At the r2SCAN meta-GGA level, MgCaS2 (R-3m) shows an average volume per atom of 20 Å³/atom.
According to r2SCAN meta-GGA, AlCu7 (P-6m2, No. 187) has a 300 K lattice-scattering resistivity in the basal plane of 4.072 micro-ohm cm, a phonon-induced electrical resistivity in the c direction at room temperature of 3.040 micro-ohm cm, an electron-phonon mass enhancement parameter λ of 0.185 and a mean free path of electrons at room temperature of 25.90 nm.
At the r2SCAN meta-GGA level, TaFeBa2O6 (Fm-3m, No. 225) (in the unit cell of Ba2AlTaO6) shows a softest optical mode frequency at q = 0 (negative if unstable) of 138.8 cm-1.
At the DFT (PBEsol) level, Ru5Ta (P4/mmm, No. 123) (in the unit cell of TaCu5) shows a c-axis resistivity scaling figure of merit (ρ0λ) of 8.629 10⁻¹⁶ Ω m².
At the r2SCAN meta-GGA level, HfSnO3 (R3m, No. 160) shows a formation enthalpy of -2.8 eV atom⁻¹.
At the DFT-LDA level, BaRbSbCl6 (P312, No. 149) (remark: doubtful: it relaxed to a cell whose proportions differ from the given one's by over 8%; without LO-TO splitting) shows a highest phonon wavenumber at q = 0 (without LO–TO splitting) of 248 cm-1.
According to r2SCAN meta-GGA, CuCeGe (P63/mmc, No. 194) (+1.6% biaxial strain parallel to (0001)) (remark: doubtful: the run may have ended in a false, metastable or unconverged electronic or spin state) has a total magnetic moment per atom of 0.3 μ_B/atom. As measured, unstrained CuCeGe (P63/mmc) has a saturation moment per atom of 0.4 μB (powder, 4.2 K, magnetization to 35 T extrapolated to zero field).
At the r2SCAN meta-GGA level, Hf2SbS (R3m, No. 160) shows an average volume per atom of 20 Å³/atom.
At the r2SCAN meta-GGA level, Bi6Ag3PtNi2 (R-3, No. 148) (+1% biaxial strain parallel to (0001)) shows an out-of-plane strain ε⊥ for the (0001) orientation of -1.053 %.
At the HSE06 hybrid DFT level, PtIrWV (Pmmm, No. 47) shows a calculated electronic band gap of 0.0 eV.
According to r2SCAN+D3(BJ)-ATM, wolframite NbInO4 has a formation enthalpy of -2.5 eV atom⁻¹.
At the HISS+SOC level, WN (P63mc, No. 186) shows an average volume per atom of 10 Å³/atom. When WN (P-6m2) is measured, the volume is 10.23 Å³/atom (diffraction).
At the HISS level, β-Al2TiO5 (Cmcm) (+1% uniaxial strain along [001]) shows a calculated electronic band gap of 5.6 eV.
According to HISS, In4N2PAs (Pmm2, No. 25) has an average volume per atom of 20 Å³/atom.
According to r2SCAN meta-GGA, RhAu2Fe (I-4m2, No. 119) (at a pressure of 4 GPa) has a calculated electronic band gap of 0.0 eV.
At the PBEsol+DMFT level, V4I5Br3 (Cm) (remark: not the ground state) shows a largest long-lived d-shell local moment in the paramagnetic state of 3.016 μ_B and a maximum instantaneous local moment of a d shell of 3.110 μ_B.
According to SevenNet-0 (machine-learned potential), Zn2Au3CdMg2 (Immm, No. 71) has a Voigt–Reuss–Hill shear modulus of 12.67 GPa, a polycrystalline Young's modulus (Hill) of 35.86 GPa, a Hill-averaged Poisson ratio of 0.415, an aggregate compressional wave velocity VP of 2.918 km/s, a transverse elastic wave velocity in the polycrystal of 1.110 km/s and an elastic Debye temperature θD of 143.5 K.
At the r2SCAN meta-GGA level, Cd2Ir3Zr2 (R-3m, No. 166) (remark: without LO-TO splitting) shows a highest phonon wavenumber at q = 0 (without LO–TO splitting) of 201 cm-1.
According to DFT (PBEsol), RbCsSe (P42/mmc, No. 131) has a C13 of 9.28 GPa, a C33 of 24.50 GPa, a C44 of 4.56 GPa, a Hill-averaged Poisson ratio of 0.326, an aggregate compressional wave velocity VP of 2.457 km/s and a transverse elastic wave velocity in the polycrystal of 1.249 km/s.
At the DFT (PBEsol) level, Ba5P4 (Cmce, No. 64) shows a formation enthalpy of -1.1 eV atom⁻¹.
According to DFT (PBEsol), Al3PSb2 (P3m1) (-0.8% uniaxial strain along [0001]) has a ΔE vs. the undeformed cell of 0.579 meV atom⁻¹ and a uniaxial stress σ (positive in tension) of -0.850 GPa.
At the r2SCAN+rVV10 level, Sn3Ge2S10 (P-3m1, No. 164) (remark: without LO-TO splitting) shows a highest phonon wavenumber at q = 0 (without LO–TO splitting) of 381 cm-1.
At the HSE06 hybrid DFT level, CaPo (Fm-3m) shows a calculated electronic band gap of 2.1 eV.
At the HSE12 level, Sc6Sn2O (Fm-3m) shows an average volume per atom of 20 Å³/atom.
According to r2SCAN meta-GGA, Hg3PbTe4 (P-43m, No. 215) has a softest optical mode frequency at q = 0 (negative if unstable) of 10.29 cm-1.
According to HSE06 hybrid DFT, B2 InLa has a calculated electronic band gap of 0.0 eV.
At the HSE06 hybrid DFT level, K2NaLuF6 (I4/m) (on the lattice of Rb2NaLuF6) shows a calculated electronic band gap of 8.4 eV.
According to DFT-LDA, Rh2Ti (Cmmm, No. 65) (+1% biaxial strain parallel to (001)) has a mean density of states in a window of roughly ±0.2 eV centred on EF of 0.683 states/eV per atom, a ΔE vs. the undeformed cell of 3.009 meV atom⁻¹ and an avg. in-plane stress (+ = tension) of 3.481 GPa.
According to HSE06 hybrid DFT, ZnB2O4 (C2/c, No. 15) has a calculated electronic band gap of 6.5 eV.
According to DFT (PBEsol), L12 Pt3In (Pm-3m) (-0.8% biaxial strain in the (111) plane) has a mean density of states in a window of roughly ±0.2 eV centred on EF of 0.733 states/eV per atom, a mean carrier speed at the Fermi energy of 4.015 10⁵ m/s, a ΔE vs. the undeformed cell of 2.380 meV atom⁻¹ and an avg. in-plane stress (+ = tension) of -3.118 GPa.
At the DFT (PBEsol) level, Rh2CuAl (P4mm) (remark: without LO-TO splitting) shows a highest phonon wavenumber at q = 0 (without LO–TO splitting) of 323 cm-1.
According to r2SCAN meta-GGA, zinc-blende AlN has a calculated minimum direct energy gap of 4.898 eV. In the lab, AlN (F-43m) shows a smallest direct gap of 5.93 eV (film, spectroscopic ellipsometry).